Q: What does r²SCAN give for RhFr<sub>2</sub>F<sub>5</sub> (space group P4/mmm)?
A: The lattice constant a is 6.753 Å, the lattice constant c is 4.063 Å, the density is 5.771 g/cm³, the mean distance to the nearest neighbour is 2.282 Å, the shortest distance from Rh to its first shell of neighbours is 1.980 Å and the longest distance from Rh to its first shell of neighbours is 2.031 Å.

Q: What does r²SCAN give for Ag2Sn (space group Cmcm)?
A: The lattice constant a is 8.898 Å, the lattice constant b is 5.111 Å, the lattice constant c is 5.217 Å, the density is 9.363 g/cm³, the mean distance to the nearest neighbour is 2.917 Å and the mean distance from Sn to its 12 nearest neighbours is 3.050 Å.

Q: What does HSE give for Ti<sub>4</sub>Sc<sub>2</sub>O<sub>11</sub> (space group C2/m)?
A: The lattice constant a is 14.96 Å, the lattice constant b is 3.548 Å, the lattice constant c is 9.681 Å, the density is 3.817 g/cm³, the mean distance to the nearest neighbour is 1.865 Å and the β of the conventional cell is 129.3 °.

Q: What does HSE give for ZnSrC<sub>2</sub>O<sub>6</sub> (space group R-3)?
A: The lattice constant a is 4.922 Å, the lattice constant c is 16.79 Å, the density is 3.860 g/cm³ and the mean distance to the nearest neighbour is 1.494 Å.

Q: What does r²SCAN give for AlB2-type ZrB2 (space group P6/mmm) (-1.6% uniaxial strain along [1-100])?
A: The lattice constant a is 3.129 Å, the lattice constant c is 3.568 Å, the density is 6.142 g/cm³, the mean distance to the nearest neighbour is 2.043 Å, the shortest distance from Zr to its first shell of neighbours is 2.535 Å and the longest distance from Zr to its first shell of neighbours is 2.549 Å.
Experiment gives unstrained ZrB2 (P6/mmm) a = 3.169, c = 3.53 Å and a density of 6.1 g/cm³ (theoretical density).

Q: What does r²SCAN give for Zn<sub>2</sub>CuTa<sub>3</sub> (space group P4/mmm)?
A: The lattice constant a is 2.819 Å, the lattice constant c is 11.63 Å, the density is 13.24 g/cm³ and the mean distance to the nearest neighbour is 2.770 Å.

Task: estimate the r²SCAN result for In2AlGaS4 (space group Cm).
Answer: lattice constant a 10.99 Å, lattice constant b 6.876 Å, lattice constant c 6.109 Å, density 3.930 g/cm³, mean distance to the nearest neighbour 2.397 Å and β of the conventional cell 123.6 °

Task: estimate the r2SCAN+D3(BJ) result for Bi<sub>2</sub>BaO<sub>4</sub> (space group C2/m) (under 6 GPa pressure).
Answer: lattice constant a 18.76 Å, lattice constant b 4.341 Å, lattice constant c 5.748 Å, density 8.788 g/cm³, mean distance to the nearest neighbour 2.136 Å and shortest distance from Bi to its first shell of neighbours 2.011 Å

Task: estimate the r²SCAN result for AlInSc<sub>2</sub>N<sub>4</sub> (space group Pm) (-1% uniaxial strain parallel to [010]).
Answer: lattice constant a 5.264 Å, lattice constant b 3.397 Å, lattice constant c 6.019 Å, density 4.439 g/cm³, mean distance to the nearest neighbour 1.998 Å and shortest distance from N to its first shell of neighbours 1.885 Å

Task: estimate the HSE result for Cd<sub>3</sub>Ca<sub>2</sub>Se<sub>4</sub>Te (space group Cm) (+2.25% uniaxial strain parallel to [100]).
Answer: lattice constant a 13.41 Å, lattice constant b 5.856 Å, lattice constant c 9.327 Å, density 5.548 g/cm³, mean distance to the nearest neighbour 2.831 Å and shortest distance from Cd to its first shell of neighbours 2.739 Å

Q: What does r²SCAN give for GaIn<sub>6</sub>P<sub>3</sub>As<sub>4</sub> (space group R3m)?
A: The lattice constant a is 4.213 Å, the lattice constant c is 72.35 Å, the density is 5.156 g/cm³ and the mean distance to the nearest neighbour is 2.550 Å.

Task: estimate the GGA-PBEsol result for InMnAgTe<sub>3</sub> (space group P1).
Answer: lattice constant a 4.475 Å, lattice constant b 6.316 Å, lattice constant c 7.727 Å, density 5.788 g/cm³ and mean distance to the nearest neighbour 2.686 Å

Task: estimate the r²SCAN result for ScSb (scandium monoantimonide) (space group P6<sub>3</sub>/mmc) (under 1 GPa pressure).
Answer: lattice constant a 4.134 Å, lattice constant c 6.923 Å, density 5.404 g/cm³, mean distance to the nearest neighbour 2.948 Å, shortest distance from Sc to its first shell of neighbours 2.948 Å and longest distance from Sc to its first shell of neighbours 2.948 Å

Q: What does r²SCAN give for wolframite-type scandium orthotantalate (-2% uniaxial strain parallel to [010])?
A: The lattice constant a is 4.853 Å, the lattice constant b is 5.576 Å, the lattice constant c is 5.121 Å, the density is 6.951 g/cm³, the mean distance to the nearest neighbour is 1.951 Å and the shortest distance from Sc to its first shell of neighbours is 2.076 Å.

Q: What does r²SCAN give for CdMg<sub>2</sub>Se<sub>2</sub>Te (space group Cmc2<sub>1</sub>) (-1% uniaxial strain parallel to [100])?
A: The lattice constant a is 13.00 Å, the lattice constant b is 7.565 Å, the lattice constant c is 7.108 Å, the density is 4.242 g/cm³, the mean distance to the nearest neighbour is 2.626 Å and the shortest distance from Mg to its first shell of neighbours is 2.575 Å.

Q: What does HSE06+D3 give for CdI2-type silicon(IV) sulfide (-1% uniaxial strain parallel to [11-20])?
A: The lattice constant a is 3.254 Å, the lattice constant c is 5.976 Å, the density is 2.811 g/cm³, the mean distance to the nearest neighbour is 2.278 Å, the shortest distance from S to its first shell of neighbours is 2.278 Å and the longest distance from S to its first shell of neighbours is 2.294 Å.
When unstrained SiS2 (Ibam) is measured, the density is 2020 kg/m³ (298 K).